We ran GGA-PBE on KLaSi4 (Pmmm) (+2% biaxial strain in the (100) plane) and found that its mean atomic volume is 23.7 Å³/atom.
When famatinite Cu3SbS4 (-0.75% biaxial strain parallel to (001)) is calculated with MACE-MPA-0 (machine-learned potential), the mean atomic volume is 19.8 Å³/atom. Experiment gives unstrained Cu3SbS4 (I-42m) a volume of 19.49 Å³/atom (diffraction).
When rhombohedral SnSi7C8 (R3m) (+3% biaxial strain parallel to (0001)) is calculated with PET-OMAD-S (machine-learned potential), the mean atomic volume is 11.6 Å³/atom.
When orthorhombic TiW (Cmmm) is calculated with DFT-LDA, the mean atomic volume is 15.2 Å³/atom.
When WSSe (P-3m1) is calculated with DFT-LDA, the mean atomic volume is 18.2 Å³/atom.
When W4SeS7 (Cm) (-1% biaxial strain in the (100) plane) is calculated with GFN1-xTB (tight binding) (remark: doubtful: it relaxed to a cell whose proportions differ from the given one's by over 8%), the mean atomic volume is 17.0 Å³/atom.
We ran r2SCAN meta-GGA on rhombohedral ScLaBiFeO6 (R3) (+1.5% uniaxial deformation along [0001]) (remark: not the ground state) and found that its mean atomic volume is 13.1 Å³/atom.
When monoclinic Cu2InAlO4 (P2/m) is calculated with MACE-MPA-0+D3(BJ) (machine-learned potential), the mean atomic volume is 12.0 Å³/atom.
When beta-GaN (+2% biaxial strain parallel to (110)) is calculated with rev-vdW-DF2, the mean atomic volume is 12.2 Å³/atom. In the lab, unstrained GaN (P63mc) shows a volume of 11.52 Å³/atom (diffraction).
We ran PET-OMat-S (machine-learned potential) on SrRuO3 (I4/mcm) (+1.5% uniaxial strain along [100]) and found that its mean atomic volume is 12.5 Å³/atom. When unstrained SrRuO3 (Pnma) is measured, the volume is 12.08 Å³/atom (diffraction).
When tetragonal Pb2CGe (P-4m2) is calculated with GGA-PBEsol, the mean atomic volume is 24.7 Å³/atom.
When orthorhombic TiGeO4 (Pnc2) is calculated with GGA-PBEsol, the mean atomic volume is 9.8 Å³/atom.
When trigonal GaAlN2 (P3m1) is calculated with GGA-PBEsol, the mean atomic volume is 10.9 Å³/atom.
We ran PW91 on rhombohedral LiHTaNbO6 (R3) and found that its mean atomic volume is 9.9 Å³/atom.
We ran CHGNet 0.3.0 (machine-learned potential) on rhombohedral HfNbO4 (R-3m) and found that its mean atomic volume is 10.8 Å³/atom.
When hexagonal CoSi (P63/mmc) is calculated with GFN1-xTB (tight binding), the mean atomic volume is 15.7 Å³/atom.
We ran GGA-PBE on C40 VSi2 (P6422) (-2.4% uniaxial deformation along [11-20]) and found that its mean atomic volume is 12.6 Å³/atom. In the lab, unstrained VSi2 (P6422) shows a volume of 12.82 Å³/atom (diffraction).
We ran PET-MAD-S 1.6 (machine-learned potential) on tetragonal Rb2CaH4 (I4/mmm) (-1% biaxial strain parallel to (110)) and found that its mean atomic volume is 20.9 Å³/atom. Measurements on unstrained Rb2CaH4 (I4/mmm) find a volume of 21.57 Å³/atom (diffraction).
When trigonal GeGa2Sb2Te7 (P3m1) is calculated with rev-vdW-DF2, the mean atomic volume is 29.3 Å³/atom.
When tetragonal Pb2HfSnO6 (P4/mmm) (pressure: 5 GPa) is calculated with PET-OMat-S (machine-learned potential), the mean atomic volume is 13.8 Å³/atom.
When hexagonal Hf2S (P63/mmc) (+1.5% biaxial strain parallel to (11-20)) is calculated with PET-MAD-S 1.6 (machine-learned potential), the mean atomic volume is 19.8 Å³/atom.
When hexagonal BN (P-6m2) is calculated with GFN1-xTB (tight binding), the mean atomic volume is 9.3 Å³/atom. Experiment gives BN (F-43m) a volume of 5.91 Å³/atom (diffraction).
When cubic Yb (Im-3m) is calculated with GGA-PBE (remark: doubtful), the mean atomic volume is 33.6 Å³/atom. As measured, Yb (Fm-3m) has a volume of 41.28 Å³/atom (diffraction).
When monoclinic InGaAl2N4 (Pm) (-1% biaxial strain parallel to (001)) is calculated with GGA-PBE, the mean atomic volume is 12.0 Å³/atom.